Relaxed structures from a DFT study of Sr on Nb's site in Nb2O5 (C2/c)

They can include metastable forms and reference structures, such as a clean host or a free molecule. Learned potentials proposed many of the starting structures, and made any amorphous part.

A periodic cell (Nb19O50Sr, charge -3), relaxed in r2SCAN with forces of up to 0.39 eV/Å left:
70
Lattice="6.3972 -7.3394 0.0298 -7.8231 -2.4465 5.3619 -4.9713 -7.3394 -5.4214" pbc="T T T"
Nb -0.735 -13.505 -4.065
Nb -3.534 -11.064 -4.058
O -5.71 -7.235 -4.101
Sr -3.671 -6.209 -4.08
O -1.686 -10.179 -3.438
O -1.832 -15.029 -3.334
O 1.995 -11.7 -2.853
O -4.205 -9.447 -2.927
O -0.643 -12.539 -2.468
O -7.081 -10.016 -2.543
O -0.74 -7.609 -2.51
O -3.193 -11.805 -2.067
O 3.18 -9.365 -1.98
O -3.228 -6.991 -1.798
O -6.058 -12.54 -1.462
Nb -4.343 -13.492 -1.391
Nb -1.44 -11.044 -1.383
Nb -7.818 -8.487 -1.375
Nb 2.13 -6.062 -1.375
Nb 2.098 -10.893 -1.3
O 0.311 -10.17 -1.292
Nb -4.236 -8.546 -1.333
O -6.023 -7.793 -1.316
Nb -1.464 -6.057 -1.318
O 0.356 -5.362 -1.306
O -8.783 -11.955 -0.829
O -5.083 -14.94 -0.688
O -2.443 -14.298 -0.678
O -2.429 -9.428 -0.678
O 3.912 -6.963 -0.711
O -2.467 -4.515 -0.674
O 1.443 -7.674 -0.258
O -4.938 -10.089 -0.191
O -4.967 -5.159 -0.201
O 1.434 -2.768 -0.202
O -7.77 -9.499 0.142
O -1.441 -2.216 0.144
O -7.748 -14.44 0.179
O -1.402 -11.928 0.202
O -1.377 -7.06 0.224
O -10.165 -10.373 0.495
O -3.963 -12.626 0.665
O -3.949 -7.72 0.724
O 2.403 -5.266 0.651
O -3.938 -2.769 0.754
O -6.731 -11.792 1.248
Nb -8.551 -11.041 1.315
Nb -2.122 -8.643 1.311
O -6.751 -6.878 1.329
Nb -8.557 -6.156 1.336
Nb -4.973 -6.158 1.328
O -0.366 -4.386 1.334
Nb -4.977 -11.086 1.35
O -0.341 -9.343 1.431
Nb 1.418 -8.512 1.365
Nb -2.173 -3.704 1.372
O -3.153 -10.148 2.006
O -3.138 -5.276 1.979
O -9.433 -7.627 2.097
O 0.729 -6.893 2.317
O -5.715 -9.505 2.446
O -5.644 -4.648 2.486
O -2.147 -7.626 2.841
O -8.509 -5.091 2.835
O -4.644 -6.994 3.365
O -4.654 -2.075 3.382
Nb -2.769 -6.112 4.039
Nb -5.644 -3.627 4.041
Nb -2.832 -10.94 4.067
O -1.033 -10.235 4.099

A periodic cell (Nb19O50Sr, charge -1), relaxed in r2SCAN with forces of up to 0.54 eV/Å left:
70
Lattice="6.3972 -7.3394 0.0298 -7.8231 -2.4465 5.3619 -4.9713 -7.3394 -5.4214" pbc="T T T"
Nb -3.537 -11.006 -4.113
Nb -0.692 -13.547 -4.031
O -5.598 -7.168 -3.975
O -1.717 -10.186 -3.394
O -1.884 -14.973 -3.293
O 1.983 -11.764 -2.873
O -4.245 -9.511 -2.932
O -7.078 -10.006 -2.554
O -0.668 -12.486 -2.477
O -0.711 -7.628 -2.513
O -3.221 -11.855 -2.123
O 3.191 -9.385 -1.973
O -3.251 -6.982 -1.958
O -4.983 -14.982 -1.385
O -6.038 -12.556 -1.394
Nb -1.314 -10.959 -1.395
Nb -7.838 -8.483 -1.352
Nb -4.24 -8.505 -1.394
Nb -1.497 -6.094 -1.392
Nb 2.188 -10.961 -1.335
O -6.047 -7.81 -1.299
Nb 2.099 -6.013 -1.272
O 0.332 -5.354 -1.316
Nb -4.231 -13.1 -1.161
O 0.384 -10.162 -1.214
O -8.808 -12.005 -0.795
O -2.437 -9.427 -0.733
O 3.915 -6.983 -0.652
O -2.462 -4.525 -0.672
O -2.519 -14.32 -0.607
O 1.376 -2.793 -0.283
O -4.913 -10.115 -0.19
O -4.978 -5.18 -0.218
O 1.406 -7.564 -0.065
O -1.532 -11.946 0.144
O -7.614 -14.515 0.15
O -7.787 -9.507 0.154
O -1.411 -7.074 0.163
O -1.429 -2.213 0.164
O -10.22 -10.376 0.514
O -4.071 -12.706 0.749
O -3.957 -7.727 0.658
O 2.449 -5.213 0.667
O -3.931 -2.793 0.741
Sr -11.47 -8.428 0.893
O -6.754 -11.785 1.273
Nb -8.584 -11.031 1.297
Nb -2.137 -8.649 1.27
Nb -4.917 -6.149 1.316
Nb -5.053 -10.959 1.429
O -0.356 -9.347 1.438
Nb 1.454 -8.652 1.406
O -6.706 -6.891 1.359
Nb -8.466 -6.163 1.378
O -0.328 -4.458 1.368
Nb -2.1 -3.717 1.378
O -3.159 -10.148 2.013
O -3.13 -5.261 1.982
O -9.442 -7.624 2.056
O -5.748 -9.501 2.53
O -5.651 -4.636 2.459
O -2.206 -7.601 2.776
O 0.562 -7.145 2.763
O -8.48 -5.077 2.856
O -4.646 -7.001 3.396
O -4.613 -2.131 3.386
Nb -2.79 -6.152 4.042
Nb -5.657 -3.664 4.029
Nb -2.826 -10.934 4.072
O -1.029 -10.206 4.143

A periodic cell (Nb19O50Sr, charge +1), relaxed in r2SCAN with forces of up to 0.50 eV/Å left:
70
Lattice="6.3972 -7.3394 0.0298 -7.8231 -2.4465 5.3619 -4.9713 -7.3394 -5.4214" pbc="T T T"
Nb -0.674 -13.593 -4.08
Nb -3.521 -10.974 -4.132
O -5.567 -7.174 -3.974
O -1.705 -10.188 -3.384
O -1.941 -14.95 -3.292
O 1.989 -11.78 -2.865
O -4.246 -9.484 -2.932
O -0.651 -12.523 -2.498
O -7.137 -10.022 -2.521
O -0.708 -7.626 -2.463
O -3.212 -11.799 -2.098
O 3.204 -9.385 -2.002
O -3.25 -6.987 -1.904
Nb -1.218 -11.032 -1.448
Nb -7.877 -8.525 -1.368
Nb -4.316 -8.476 -1.409
Nb -1.492 -6.103 -1.361
O -6.007 -12.682 -1.35
Nb 2.226 -10.981 -1.332
O -6.11 -7.774 -1.323
Nb 2.087 -6.034 -1.265
O 0.347 -5.341 -1.305
Nb -4.167 -13.069 -1.224
O 0.425 -10.164 -1.197
O -8.796 -11.945 -0.741
O -2.393 -9.446 -0.749
O -2.753 -14.426 -0.604
O 3.919 -7 -0.628
O -2.444 -4.518 -0.632
O 1.369 -2.807 -0.316
O -4.895 -10.069 -0.185
O -4.957 -5.19 -0.203
O 1.423 -7.594 -0.129
O -1.536 -12.007 0.088
O -7.614 -14.519 0.163
O -7.817 -9.468 0.179
O -1.401 -7.038 0.227
O -1.432 -2.227 0.182
O -10.25 -10.366 0.534
O -4.08 -12.677 0.708
O -3.903 -7.723 0.706
O 2.442 -5.197 0.669
Sr -11.463 -8.368 0.844
O -3.927 -2.809 0.758
Nb -2.153 -8.765 1.049
O -6.772 -11.745 1.256
Nb -8.61 -10.995 1.331
O -6.717 -6.881 1.346
Nb -4.929 -6.148 1.333
Nb -5.07 -10.963 1.42
O -0.377 -9.335 1.397
Nb 1.465 -8.661 1.359
Nb -8.496 -6.167 1.378
O -0.309 -4.438 1.428
Nb -2.087 -3.751 1.395
O -3.139 -10.086 2.047
O -3.072 -5.319 2.026
O -9.458 -7.613 2.094
O -5.737 -9.486 2.524
O -5.6 -4.66 2.493
O 0.488 -7.1 2.667
O -8.468 -5.064 2.834
O -1.794 -7.657 2.947
O -4.497 -7.073 3.375
O -4.7 -2.091 3.392
O -0.522 -7.856 3.486
Nb -5.693 -3.648 4.047
Nb -2.841 -10.967 4.08
Nb -2.869 -6.095 4.097
O -1.047 -10.208 4.165

A periodic cell (Nb19O50Sr, charge +3), relaxed in r2SCAN with forces of up to 0.69 eV/Å left:
70
Lattice="6.3972 -7.3394 0.0298 -7.8231 -2.4465 5.3619 -4.9713 -7.3394 -5.4214" pbc="T T T"
Nb -0.677 -13.769 -4.283
Nb -3.419 -11.024 -4.176
O -5.521 -7.215 -4.017
O -1.635 -10.216 -3.44
O -1.827 -14.949 -3.227
O -4.164 -9.556 -2.95
O 1.195 -11.821 -2.929
O -0.143 -12.287 -2.701
O -7.065 -10.067 -2.538
O -0.756 -7.624 -2.532
O -2.942 -11.951 -2.227
O 3.242 -9.582 -2.023
O -3.281 -6.942 -1.993
Nb -4.268 -8.482 -1.472
Nb -1.537 -6.074 -1.452
Nb -4.08 -13.152 -1.368
Nb -1.322 -10.84 -1.395
Nb -7.797 -8.599 -1.371
O -6.072 -7.796 -1.374
Nb 2.061 -6.068 -1.358
O 0.324 -5.379 -1.409
O -5.979 -12.813 -1.26
O 0.434 -10.117 -1.197
Nb 2.215 -10.748 -0.911
O -8.787 -12.02 -0.785
O -2.42 -9.42 -0.766
O 3.901 -7.179 -0.699
O -2.694 -14.486 -0.602
O -2.455 -4.528 -0.621
O -4.897 -10.128 -0.265
O -4.928 -5.196 -0.307
O 1.403 -2.828 -0.35
O -7.682 -14.763 -0.091
O -1.458 -12.04 -0.019
O 1.396 -7.546 -0.042
O -1.388 -7.052 0.139
O -7.646 -9.623 0.157
O -1.337 -2.31 0.161
O -10.269 -10.338 0.528
O -3.995 -12.669 0.619
O -3.943 -7.764 0.616
O 2.504 -5.242 0.577
Sr -11.486 -8.342 0.723
O -3.919 -2.714 0.782
Nb -8.677 -10.95 1.244
Nb -2.077 -8.55 1.217
O -6.731 -6.934 1.23
Nb -4.941 -6.203 1.243
O -6.535 -13.295 1.27
Nb -8.492 -6.199 1.287
Nb -4.789 -10.906 1.365
O -0.351 -9.398 1.353
Nb -1.959 -3.809 1.397
Nb 1.318 -8.457 1.533
O -0.211 -4.524 1.504
O -6.678 -11.925 1.596
O -3.114 -10.172 1.994
O -3.091 -5.302 1.958
O -9.555 -7.562 2.057
O -5.624 -4.661 2.368
O -5.773 -9.639 2.492
O -2.061 -7.642 2.779
O 0.567 -7.159 2.784
O -8.395 -5.091 2.765
O -4.647 -7.082 3.272
O -4.629 -2.147 3.404
Nb -2.689 -11.069 4.038
Nb -2.813 -6.187 3.954
Nb -5.614 -3.747 3.952
O -0.972 -10.204 4.122

A periodic cell (Nb19O50Sr, charge +3, atomic moments summing to 1.7 μB), relaxed in r2SCAN with forces of up to 0.34 eV/Å left:
70
Lattice="6.3972 -7.3394 0.0298 -7.8231 -2.4465 5.3619 -4.9713 -7.3394 -5.4214" pbc="T T T"
Nb -0.701 -13.799 -4.341
Nb -3.423 -11.034 -4.176
O -5.547 -7.272 -4.095
O -1.59 -10.242 -3.453
O -1.829 -14.969 -3.264
O -4.121 -9.539 -2.949
O -0.14 -12.502 -2.551
O -7.073 -10.067 -2.574
O 1.179 -12.413 -2.529
O -0.753 -7.644 -2.507
O -2.934 -11.938 -2.227
O 3.246 -9.554 -2.035
O -3.274 -6.939 -1.982
Nb -4.261 -8.478 -1.466
Nb -1.523 -6.067 -1.474
Nb -4.07 -13.181 -1.418
Nb -1.342 -10.823 -1.392
Nb -7.8 -8.603 -1.41
O -6.065 -7.802 -1.398
Nb 2.052 -6.087 -1.371
O 0.321 -5.366 -1.416
O 0.449 -10.142 -1.345
O -5.962 -12.85 -1.245
Nb 2.206 -10.794 -1.016
O -8.815 -11.984 -0.779
O 3.931 -7.14 -0.75
O -2.402 -9.403 -0.744
O -2.688 -14.49 -0.637
O -2.457 -4.538 -0.644
O -4.887 -10.137 -0.294
O 1.392 -2.8 -0.326
O -4.907 -5.176 -0.156
O 1.419 -7.573 -0.096
O -1.408 -12.032 -0.019
O -7.676 -14.625 0.09
O -7.706 -9.587 0.146
O -1.358 -2.315 0.125
O -1.392 -6.99 0.18
O -10.329 -10.26 0.523
O -3.945 -12.672 0.563
O -3.939 -7.781 0.626
O 2.483 -5.253 0.573
O -3.948 -2.749 0.706
Sr -5.175 -15.577 0.829
Nb -8.753 -10.917 1.233
Nb -2.064 -8.475 1.24
O -6.738 -6.963 1.234
O -6.717 -11.734 1.257
Nb -4.74 -10.91 1.334
O -0.357 -9.396 1.29
Nb -8.484 -6.195 1.25
Nb -4.946 -6.234 1.321
Nb -1.988 -3.821 1.368
Nb 1.326 -8.494 1.482
O -0.223 -4.504 1.515
O -6.432 -12.981 1.586
O -3.089 -10.151 1.969
O -3.073 -5.31 2.003
O -9.56 -7.545 2.061
O -5.651 -4.677 2.404
O -5.723 -9.61 2.465
O 0.583 -7.161 2.709
O -8.389 -5.098 2.738
O -2.087 -7.67 2.87
O -4.631 -7.068 3.333
O -4.623 -2.153 3.354
Nb -5.634 -3.716 3.949
Nb -2.687 -11.083 4.002
Nb -2.814 -6.167 4.023
O -0.987 -10.191 4.088

A periodic cell (Nb19O50Sr, charge -2, atomic moments summing to 0.8 μB), relaxed in r2SCAN with forces of up to 0.40 eV/Å left:
70
Lattice="6.3972 -7.3394 0.0298 -7.8231 -2.4465 5.3619 -4.9713 -7.3394 -5.4214" pbc="T T T"
Sr -3.662 -6.113 -4.281
Nb -0.717 -13.507 -4.05
Nb -3.54 -11.045 -4.076
O -5.671 -7.224 -4.047
O -1.69 -10.197 -3.427
O -1.837 -15.013 -3.333
O 1.988 -11.724 -2.883
O -4.222 -9.491 -2.932
O -7.087 -10.004 -2.568
O -0.643 -12.53 -2.459
O -0.723 -7.623 -2.514
O -3.195 -11.847 -2.112
O 3.186 -9.373 -1.98
O -3.244 -6.982 -1.903
O -6.061 -12.473 -1.431
Nb -1.387 -11.007 -1.391
Nb -7.835 -8.49 -1.358
Nb -4.241 -8.518 -1.372
Nb -1.478 -6.075 -1.367
Nb -4.302 -13.283 -1.265
Nb 2.144 -10.925 -1.328
O 0.34 -10.18 -1.259
O -6.033 -7.809 -1.317
Nb 2.125 -6.018 -1.334
O 0.344 -5.355 -1.326
O -5.087 -14.944 -1.008
O -8.79 -11.981 -0.826
O -2.427 -9.424 -0.711
O 3.916 -6.968 -0.699
O -2.469 -4.52 -0.685
O -2.454 -14.305 -0.638
O -4.915 -10.095 -0.195
O 1.421 -7.623 -0.175
O -4.972 -5.175 -0.223
O 1.428 -2.794 -0.24
O -7.773 -9.511 0.146
O -1.442 -2.212 0.148
O -7.696 -14.46 0.174
O -1.475 -11.926 0.182
O -1.403 -7.061 0.185
O -10.184 -10.388 0.507
O -4.026 -12.677 0.685
O -3.953 -7.72 0.679
O 2.407 -5.27 0.659
O -3.947 -2.782 0.744
O -6.733 -11.792 1.257
Nb -8.562 -11.051 1.307
Nb -2.129 -8.64 1.284
Nb -4.939 -6.145 1.314
O -0.353 -4.428 1.332
Nb -5.011 -11.011 1.385
Nb 1.447 -8.577 1.376
O -6.725 -6.885 1.35
Nb -8.506 -6.164 1.353
Nb -2.137 -3.707 1.363
O -0.349 -9.316 1.457
O -3.144 -10.15 2.005
O -3.136 -5.269 1.974
O -9.441 -7.63 2.065
O -5.723 -9.503 2.48
O 0.693 -6.921 2.456
O -5.651 -4.632 2.456
O -2.187 -7.604 2.804
O -8.499 -5.089 2.843
O -4.646 -6.986 3.379
O -4.641 -2.089 3.391
Nb -2.746 -6.121 4.037
Nb -5.641 -3.657 4.03
Nb -2.826 -10.933 4.065
O -1.021 -10.236 4.133

A periodic cell (Nb19O50Sr, atomic moments summing to 0.9 μB), relaxed in r2SCAN with forces of up to 0.88 eV/Å left:
70
Lattice="6.3972 -7.3394 0.0298 -7.8231 -2.4465 5.3619 -4.9713 -7.3394 -5.4214" pbc="T T T"
Nb -3.53 -10.972 -4.113
Nb -0.716 -13.537 -4.026
O -5.623 -7.157 -3.961
O -1.708 -10.186 -3.388
O -1.937 -14.976 -3.303
O 1.981 -11.769 -2.903
O -4.247 -9.486 -2.94
O -7.102 -10.012 -2.557
O -0.698 -12.486 -2.465
O -0.71 -7.627 -2.514
O -3.229 -11.79 -2.086
O 3.193 -9.38 -1.981
O -3.259 -6.981 -1.958
O -4.929 -14.988 -1.63
O -6.004 -12.665 -1.369
Nb 2.218 -10.984 -1.36
Nb -1.286 -10.94 -1.378
Nb -7.842 -8.504 -1.376
Nb -4.247 -8.504 -1.385
Nb -1.495 -6.116 -1.393
O -6.065 -7.812 -1.3
Nb 2.085 -5.997 -1.252
O 0.326 -5.341 -1.316
O 0.417 -10.166 -1.192
Nb -4.166 -13.019 -1.101
O -8.804 -11.988 -0.794
O -2.426 -9.416 -0.729
O -2.446 -4.53 -0.674
O -2.633 -14.356 -0.608
O 3.907 -6.985 -0.643
O 1.37 -2.801 -0.301
O -4.906 -10.123 -0.202
O -4.97 -5.195 -0.239
O 1.403 -7.584 -0.108
O -7.612 -14.531 0.149
O -1.542 -11.968 0.13
O -7.802 -9.496 0.143
O -1.413 -7.062 0.178
O -1.427 -2.218 0.167
O -10.227 -10.38 0.507
O -3.952 -7.729 0.67
O 2.425 -5.205 0.675
O -3.913 -2.837 0.713
O -4.063 -12.658 0.776
Sr -11.485 -8.439 0.874
O -6.757 -11.764 1.27
Nb -8.59 -11.029 1.293
Nb 1.478 -8.71 1.329
Nb -2.151 -8.645 1.275
O -6.71 -6.888 1.348
Nb -4.923 -6.138 1.306
Nb -5.073 -10.912 1.45
O -0.357 -9.321 1.429
Nb -8.464 -6.159 1.401
O -0.308 -4.46 1.4
Nb -2.079 -3.741 1.369
O -3.158 -10.139 2.023
O -3.117 -5.273 1.984
O -9.459 -7.613 2.057
O -5.648 -4.635 2.445
O -5.757 -9.461 2.523
O 0.595 -7.081 2.675
O -2.167 -7.615 2.816
O -8.463 -5.069 2.87
O -4.639 -6.997 3.399
O -4.649 -2.125 3.365
Nb -2.829 -6.16 4.048
Nb -5.67 -3.667 4.019
Nb -2.833 -10.928 4.081
O -1.027 -10.183 4.166

A periodic cell (Nb19O50Sr, charge +2, atomic moments summing to 0.9 μB), relaxed in r2SCAN with forces of up to 0.65 eV/Å left:
70
Lattice="6.3972 -7.3394 0.0298 -7.8231 -2.4465 5.3619 -4.9713 -7.3394 -5.4214" pbc="T T T"
O -6.067 -7.98 -4.165
Sr -3.966 -6.274 -4.195
Nb -1.041 -13.439 -4.077
Nb -3.602 -10.856 -4.01
O -1.708 -10.203 -3.376
O -1.883 -14.979 -3.223
O -4.209 -9.369 -2.917
O 2.098 -11.726 -2.833
O -0.625 -12.549 -2.552
O -7.035 -10.134 -2.533
O -0.731 -7.633 -2.467
O -3.187 -11.85 -2.071
O 3.246 -9.323 -1.983
O -3.277 -6.945 -1.841
Nb -4.308 -13.306 -1.531
Nb -7.716 -8.732 -1.466
Nb -1.495 -6.035 -1.517
Nb -1.361 -10.944 -1.362
O -6.05 -7.738 -1.361
Nb 2.039 -6.13 -1.403
O -6.108 -12.786 -1.32
Nb 2.2 -10.884 -1.305
O 0.378 -10.189 -1.252
O 0.314 -5.355 -1.328
Nb -4.273 -8.486 -1.246
O -8.84 -12.086 -0.727
O -2.412 -9.423 -0.692
O 3.91 -6.936 -0.724
O -2.64 -14.454 -0.592
O -2.337 -4.376 -0.635
O -4.031 -14.96 -0.443
O -4.998 -10.097 -0.248
O 1.479 -7.64 -0.166
O 1.312 -2.778 -0.241
O -4.867 -5.121 -0.135
O -1.429 -12.039 0.109
O -7.524 -14.733 0.234
O -7.787 -9.539 0.16
O -1.411 -6.905 0.227
O -1.299 -1.659 0.425
O -10.216 -10.376 0.534
O -3.94 -12.571 0.67
O -3.964 -7.726 0.71
O 2.408 -5.197 0.687
O -3.786 -2.726 0.769
O -6.779 -11.844 1.236
Nb -2.037 -8.402 1.203
Nb -5.055 -11.103 1.295
Nb -8.579 -11.037 1.32
O -0.363 -9.386 1.347
O -6.814 -6.872 1.291
Nb -5.053 -6.166 1.349
Nb -2.2 -3.931 1.349
Nb 1.393 -8.631 1.389
Nb -8.583 -6.055 1.414
O -0.347 -4.404 1.466
O -3.138 -10.079 1.912
O -9.514 -7.589 2.078
O -3.108 -5.365 2.087
O -5.758 -9.54 2.419
O 0.612 -7.012 2.392
O -5.639 -4.666 2.507
O -2.122 -7.727 2.918
O -8.464 -5.08 2.972
O -4.636 -2.15 3.342
O -4.662 -7.055 3.382
Nb -2.832 -10.67 3.69
Nb -5.645 -3.664 4.073
O -1.028 -10.147 4.179
Nb -2.879 -6.298 4.152

A periodic cell (Nb19O50Sr, charge +3, atomic moments summing to 1.7 μB), relaxed in r2SCAN with forces of up to 1.12 eV/Å left:
70
Lattice="6.3972 -7.3394 0.0298 -7.8231 -2.4465 5.3619 -4.9713 -7.3394 -5.4214" pbc="T T T"
O -5.901 -8.109 -4.191
Sr -3.915 -6.184 -4.225
Nb -1.118 -13.36 -4.042
Nb -3.63 -10.816 -3.977
O -1.713 -10.205 -3.364
O -1.786 -15.021 -3.286
O -4.203 -9.324 -2.911
O 2.077 -11.704 -2.812
O -7.037 -10.157 -2.557
O -0.67 -12.539 -2.491
O -0.734 -7.635 -2.452
O -3.211 -11.819 -2.053
O 3.258 -9.311 -2.021
O -3.276 -6.91 -1.851
Nb -1.484 -6.02 -1.56
Nb -4.306 -13.295 -1.527
Nb -7.71 -8.765 -1.474
O -6.053 -7.747 -1.412
Nb 2.032 -6.173 -1.399
O 0.333 -5.356 -1.355
O -6.131 -12.845 -1.324
Nb -1.363 -10.903 -1.344
Nb 2.209 -10.865 -1.286
O 0.381 -10.174 -1.232
Nb -4.267 -8.443 -1.217
O -8.864 -12.115 -0.714
O -2.406 -9.368 -0.689
O -2.595 -14.436 -0.628
O 3.93 -7.008 -0.649
O -2.336 -4.373 -0.623
O -3.928 -14.934 -0.446
O -5.006 -10.097 -0.278
O 1.478 -7.654 -0.16
O 1.281 -2.774 -0.229
O -4.868 -5.117 -0.117
O -1.439 -11.985 0.14
O -7.8 -9.539 0.171
O -7.554 -14.78 0.267
O -1.404 -6.826 0.251
O -10.235 -10.381 0.538
O -1.151 -1.743 0.479
O -3.964 -12.586 0.643
O -3.968 -7.718 0.712
O 2.354 -5.169 0.699
O -3.752 -2.741 0.779
O -6.809 -11.858 1.217
Nb -2 -8.327 1.179
Nb -5.098 -11.114 1.253
Nb -8.602 -11.033 1.319
O -0.358 -9.358 1.347
O -6.844 -6.882 1.273
Nb 1.414 -8.645 1.401
Nb -5.089 -6.17 1.356
Nb -8.584 -6.019 1.391
Nb -2.246 -4.023 1.365
O -0.367 -4.378 1.475
O -3.129 -10.068 1.829
O -9.527 -7.568 2.075
O -3.139 -5.441 2.124
O -5.745 -9.557 2.405
O 0.673 -7.024 2.402
O -5.657 -4.678 2.512
O -2.141 -7.787 2.946
O -8.477 -5.052 2.955
O -4.627 -2.167 3.339
O -4.675 -7.094 3.397
Nb -2.858 -10.616 3.568
Nb -5.679 -3.672 4.076
O -1.048 -10.169 4.183
Nb -2.912 -6.334 4.175

A periodic cell (Nb19O50Sr, charge +3), relaxed in r2SCAN with forces of up to 0.64 eV/Å left:
70
Lattice="6.3972 -7.3394 0.0298 -7.8231 -2.4465 5.3619 -4.9713 -7.3394 -5.4214" pbc="T T T"
Sr -3.933 -6.274 -4.204
Nb -1.054 -13.27 -4.126
Nb -3.635 -10.763 -3.986
O -6.4 -8.192 -4.038
O -1.641 -15.085 -3.392
O -1.717 -10.199 -3.374
O -4.254 -9.248 -2.977
O 2.053 -11.75 -2.84
O -0.709 -12.553 -2.505
O -7.068 -10.224 -2.488
O -0.731 -7.646 -2.442
O -3.221 -11.766 -2.044
O 3.245 -9.338 -1.998
O -3.276 -6.923 -1.826
Nb -4.261 -13.282 -1.525
Nb -1.485 -6.023 -1.517
O -6.077 -12.827 -1.37
Nb -7.705 -8.8 -1.415
O -6.068 -7.741 -1.363
Nb 2.036 -6.154 -1.417
Nb -1.376 -10.92 -1.325
Nb 2.185 -10.899 -1.322
O 0.373 -10.179 -1.26
O 0.325 -5.355 -1.341
Nb -4.284 -8.444 -1.232
O -8.826 -12.08 -0.745
O -2.428 -9.394 -0.693
O 3.926 -6.939 -0.694
O -2.586 -14.47 -0.621
O -2.345 -4.379 -0.643
O -3.987 -14.95 -0.459
O -4.993 -10.097 -0.274
O 1.491 -7.663 -0.196
O 1.316 -2.754 -0.248
O -4.876 -5.127 -0.136
O -1.43 -12.005 0.148
O -7.52 -14.703 0.243
O -7.743 -9.541 0.22
O -1.402 -6.877 0.253
O -10.171 -10.365 0.52
O -1.438 -1.769 0.45
O -3.933 -12.581 0.635
O -3.974 -7.72 0.715
O 2.364 -5.146 0.686
O -3.82 -2.777 0.779
O -6.768 -11.856 1.219
Nb -2.054 -8.37 1.202
Nb -5.045 -11.103 1.269
O -0.37 -9.373 1.339
O -6.817 -6.873 1.305
Nb -2.199 -3.959 1.34
Nb -8.56 -11.053 1.351
Nb 1.381 -8.671 1.355
Nb -8.575 -6.055 1.419
Nb -5.064 -6.147 1.361
O -0.34 -4.39 1.461
O -3.136 -10.084 1.917
O -9.521 -7.591 2.08
O -3.104 -5.406 2.087
O -5.751 -9.547 2.398
O 0.892 -6.989 2.375
O -5.625 -4.638 2.511
O -2.093 -7.752 2.934
O -8.457 -5.084 2.977
O -4.616 -2.109 3.332
O -4.65 -7.07 3.387
Nb -2.852 -10.68 3.682
Nb -2.884 -6.267 4.107
Nb -5.657 -3.637 4.08
O -1.051 -10.163 4.241
